* NbWS3Te (Pmm2): PBE+D3(BJ) lattice parameter a 3.296 Å, b lattice parameter 12.59 Å, c 5.669 Å, density ρ 7.066 g/cm^3, average distance from each atom to its closest neighbor 2.476 Å, minimum distance from Te to its nearest neighbors 2.722 Å
* BiTeCl (bismuth telluride chloride) (P63mc): r2SCAN+D3(BJ) lattice parameter a 4.262 Å, c 12.64 Å, density ρ 6.215 g/cm^3, average distance from each atom to its closest neighbor 2.987 Å, minimum distance from Bi to its nearest neighbors 2.973 Å, d_max from Bi to its first coordination shell 3.013 Å [measured: a = 4.241 Å]
* Hf2Ti2VN5 (I4/mmm): GGA-PBEsol lattice parameter a 3.062 Å, c 21.54 Å, density ρ 9.435 g/cm^3, average distance from each atom to its closest neighbor 2.074 Å
* ZnCo3C (Pm-3m), without spin polarization: GGA-PBEsol lattice parameter a 3.693 Å, density ρ 8.378 g/cm^3, average distance from each atom to its closest neighbor 2.000 Å
* SnSi3O8 (P2/m), +0.75% uniaxial strain along [001]: GGA-PBEsol lattice parameter a 4.294 Å, b lattice parameter 2.812 Å, c 8.841 Å, density ρ 5.147 g/cm^3, average distance from each atom to its closest neighbor 1.816 Å, minimum distance from Sn to its nearest neighbors 1.991 Å
* TiZr2N3 (P-3m1): GGA-PBE lattice parameter a 3.178 Å, c 7.745 Å, density ρ 6.674 g/cm^3, average distance from each atom to its closest neighbor 2.228 Å
* In3PSb2 (I4/mmm): r2SCAN meta-GGA lattice parameter a 4.185 Å, c 17.76 Å, density ρ 6.609 g/cm^3, average distance from each atom to its closest neighbor 2.831 Å, minimum distance from In to its nearest neighbors 2.693 Å, d_max from In to its first coordination shell 3.199 Å
* YReOs2Si2 (Cmmm), at a pressure of 3 GPa: GGA-PBE lattice parameter a 5.543 Å, b lattice parameter 9.209 Å, c 3.830 Å, density ρ 12.09 g/cm^3, average distance from each atom to its closest neighbor 2.563 Å, minimum distance from Os to its nearest neighbors 2.468 Å
* In5AlPSb5 (Cm): DFT-LDA lattice parameter a 19.37 Å, b lattice parameter 4.458 Å, c 8.921 Å, density ρ 5.497 g/cm^3, average distance from each atom to its closest neighbor 2.666 Å, angle β between the conventional lattice vectors a and c 103.3 °
* Ga2CS (R3m): GGA-PBE lattice parameter a 3.511 Å, c 18.65 Å, density ρ 4.592 g/cm^3, average distance from each atom to its closest neighbor 2.085 Å, minimum distance from Ga to its nearest neighbors 1.966 Å, d_max from Ga to its first coordination shell 2.057 Å
* Ge2SbGaTe5 (P3m1), +3% equibiaxial strain in (0001): rev-vdW-DF2 lattice parameter a 4.321 Å, c 16.08 Å, density ρ 6.223 g/cm^3, average distance from each atom to its closest neighbor 2.958 Å, minimum distance from Te to its nearest neighbors 2.830 Å, d_max from Te to its first coordination shell 3.220 Å
* ordered HgS0.5Se0.5 (Amm2), at a pressure of 1 GPa: rVV10 lattice parameter a 3.880 Å, b lattice parameter 3.780 Å, c 13.27 Å, density ρ 8.743 g/cm^3, average distance from each atom to its closest neighbor 2.712 Å, average Hg-site bond length (first coordination sphere) 2.824 Å
* ordered In0.5Al0.5N (Cm), uniaxial strain ε = +1.2% along [010]: r2SCAN meta-GGA lattice parameter a 12.15 Å, b lattice parameter 3.346 Å, c 7.894 Å, density ρ 5.460 g/cm^3, average distance from each atom to its closest neighbor 1.957 Å, minimum distance from Al to its nearest neighbors 1.874 Å
* Ba2HfO4 (I4/mmm), at a pressure of 8 GPa: GGA-PBE lattice parameter a 4.112 Å, c 13.31 Å, density ρ 7.631 g/cm^3, average distance from each atom to its closest neighbor 2.220 Å, d_max from Ba to its first coordination shell 2.910 Å, volumetric strain -6.049 %
* VReS4 (P-3m1), +1.5% biaxial strain in the (0001) plane: PBE+D3(BJ) lattice parameter a 3.180 Å, c 22.95 Å, density ρ 6.035 g/cm^3, average distance from each atom to its closest neighbor 2.370 Å, minimum distance from Re to its nearest neighbors 2.389 Å, d_max from Re to its first coordination shell 2.405 Å
* Co7NiSi8 (R3), +1.5% equibiaxial strain in (0001): GGA-PBEsol lattice parameter a 6.301 Å, c 15.09 Å, density ρ 6.683 g/cm^3, average distance from each atom to its closest neighbor 2.314 Å, minimum distance from Co to its nearest neighbors 2.291 Å, d_max from Co to its first coordination shell 2.773 Å
* Cs4CdMn3F12 (R-3m): PBE+U lattice parameter a 6.438 Å, c 31.62 Å
* HfZr2Nb2O10 (R-3m), -2% equibiaxial strain in (0001): GGA-PBE lattice parameter a 3.505 Å, c 45.18 Å, density ρ 7.324 g/cm^3, average distance from each atom to its closest neighbor 2.165 Å, minimum distance from O to its nearest neighbors 2.153 Å, d_max from O to its first coordination shell 2.509 Å
* WMn (Cmmm): GGA-PBE lattice parameter a 3.138 Å, b lattice parameter 4.317 Å, c 4.106 Å, density ρ 14.26 g/cm^3, average distance from each atom to its closest neighbor 2.584 Å, minimum distance from Mn to its nearest neighbors 2.584 Å
* NiHgF3 (Pm-3m), without spin polarization: GGA-PBEsol lattice parameter a 3.958 Å, density ρ 8.467 g/cm^3, average distance from each atom to its closest neighbor 2.143 Å
* Tb2NiCd8 (P4/mmm): GGA-PBE lattice parameter a 4.687 Å, c 11.61 Å
* Lu6Fe2In (Immm): GGA-PBE lattice parameter a 9.288 Å, b lattice parameter 9.396 Å, c 9.802 Å
* Sc4Co7Ge6 (Im-3m), uniaxial strain ε = -0.8% along [111]: DFT-LDA lattice parameter a 7.650 Å, density ρ 7.628 g/cm^3, average distance from each atom to its closest neighbor 2.449 Å, minimum distance from Ge to its nearest neighbors 2.367 Å, d_max from Ge to its first coordination shell 2.419 Å, strain averaged over the two transverse directions 0.187 % [measured: unstrained Sc4Co7Ge6 (U4Re7Si6 type, Im-3m): a = 7.85 Å]
* ordered Cd0.75Zn0.25S0.5Se0.5 (Pm), -2.4% equibiaxial strain in (001): GGA-PBEsol lattice parameter a 6.984 Å, b lattice parameter 4.029 Å, c 7.296 Å, density ρ 5.337 g/cm^3, average distance from each atom to its closest neighbor 2.435 Å, minimum distance from S to its nearest neighbors 2.312 Å
* AgIn (P4/mmm): r2SCAN meta-GGA lattice parameter a 3.086 Å, c 4.293 Å, density ρ 9.047 g/cm^3, average distance from each atom to its closest neighbor 3.061 Å, minimum distance from In to its nearest neighbors 3.061 Å, d_max from In to its first coordination shell 3.086 Å
* Cs2MnS2 (Ibam), uniaxial strain ε = -2% along [001]: GGA-PBE lattice parameter a 7.531 Å, b lattice parameter 14.01 Å, c 6.395 Å, density ρ 3.788 g/cm^3, average distance from each atom to its closest neighbor 2.869 Å, minimum distance from S to its nearest neighbors 2.445 Å [measured: Cs2MnS2 (Ibam): a = 7.589, b = 13.781, c = 6.414 Å (diffraction, on the paper's own axes)]
* PtCo3SiS2 (R-3m), at a pressure of 20 GPa: GGA-PBEsol lattice parameter a 4.740 Å, c 12.69 Å, density ρ 9.362 g/cm^3, average distance from each atom to its closest neighbor 2.221 Å, minimum distance from Co to its nearest neighbors 2.131 Å, d_max from Co to its first coordination shell 2.131 Å
* HfZrSnS6 (P3m1): PBE+D3(BJ) lattice parameter a 3.633 Å, c 17.25 Å, density ρ 4.890 g/cm^3, average distance from each atom to its closest neighbor 2.558 Å, minimum distance from Zr to its nearest neighbors 2.554 Å, d_max from Zr to its first coordination shell 2.555 Å
* Ta5NbN3 (Cm), -1% equibiaxial strain in (001): r2SCAN meta-GGA lattice parameter a 5.237 Å, b lattice parameter 9.099 Å, c 4.990 Å, density ρ 14.52 g/cm^3, average distance from each atom to its closest neighbor 2.143 Å, minimum distance from Ta to its nearest neighbors 2.137 Å
* PbZrO3 (Pnma), +3% uniaxial strain along [010]: GGA-PBEsol lattice parameter a 5.787 Å, b lattice parameter 8.471 Å, c 5.746 Å, density ρ 8.169 g/cm^3, average distance from each atom to its closest neighbor 2.186 Å, minimum distance from Zr to its nearest neighbors 2.089 Å [measured: unstrained PbZrO3 (Pbam): density = 8.3 g/cm³]
* Th3Ge2 (P4/mbm): r2SCAN meta-GGA lattice parameter a 7.997 Å, c 4.165 Å, density ρ 10.49 g/cm^3, average distance from each atom to its closest neighbor 2.969 Å [measured: a = 7.96, c = 4.167 Å (x-ray diffraction), density = 10.48 g/cm³ (tetragonal)]
* ordered Mg0.25Zn0.75O (Pmn21): GGA-PBE lattice parameter a 3.295 Å, b lattice parameter 11.37 Å, c 5.275 Å, density ρ 4.782 g/cm^3, average distance from each atom to its closest neighbor 1.996 Å